DFT results

| Crystal | Space group | System | Theory | Result | observed |
|---|---|---|---|---|---|
| RbNaNb2Se4 | R3m | - | HSE06 with spin-orbit coupling where it matters, at 300 K | HSE06 electron DOS mass 3.33 m_e | - |
| rhombohedral Li3Ti4SbO12 | R3 | - | DFT-HSE06 | calculated band-gap energy 4.5 eV | - |
| orthorhombic Na2NiTiO4 | Pbcm | (011) facet | r²SCAN+U | surface energy γ 1.1 J m-2 | - |
| cubic K4Tl4Al6Si6O24ClF | P23 | temperature: 300 | Boltzmann equation in PET-MAD, on a structure that the potential relaxed and DFT didn't | average lattice thermal conductivity at 300 K from the Boltzmann transport equation with a machine-learned potential 1.06 W/m·K; maximum directional lattice thermal conductivity κ_lat at T = 300 K (BTE with MLIP force constants) 1.06 W/m·K; lattice contribution to the thermal conductivity at 300 K, minimized over direction (Boltzmann equation, ML interatomic potential) 1.06 W/m·K; isotopically pure mean κ_L at 300 K (MLIP, BTE) 1.06 W/m·K; MLIP-predicted mean relative line width of the phonon modes at 300 K from the Peierls-Boltzmann equation 4.73 %; relative coherence contribution to the lattice thermal conductivity at 300 K (BTE, machine-learned potential) 57.22 % | - |
| triclinic Cs6Ta5ReOCl2F32 | P1 | (101) facet, alternative termination | r²SCAN+rVV10 | surface energy γ 0.2 J m-2 | - |
| cubic aluminium fluoride | Im-3 | temperature: 300 | Boltzmann equation in PET-MAD, on a structure that the potential relaxed and DFT didn't | relative coherence contribution to the lattice thermal conductivity at 300 K (BTE, machine-learned potential) 8.61 %; τ_4ph⁻¹/τ_tot⁻¹ for heat-carrying phonons at T = 300 K (machine-learned potential, Boltzmann equation) 7.3 %; thermal-conductivity-weighted median phonon mean free path at 300 K from the BTE with a machine-learning interatomic potential 8.1 nm; κ_lat (a axis, 300 K, MLIP-BTE) 13.83 W/m·K; κ_L along b at 300 K (BTE, MLIP) 13.83 W/m·K; c-axis lattice thermal conductivity at 300 K from the Boltzmann transport equation with a machine-learned potential 13.83 W/m·K | AlF3 (phase not stated): thermal conductivity 0.31 W/(m K) (cross-plane, 0.194-0.544 um film on sapphire) |
| fergusonite yttrium tantalate | C2/c | - | DFT-r2SCAN | formation energy per atom -3.6 eV per atom | formation enthalpy -2067 kJ/mol (powder, 298 K, oxide melt solution calorimetry) |
| monoclinic In6Ga2SeS7 | Pm | - | r²SCAN+rVV10 | K_0 33 GPa | - |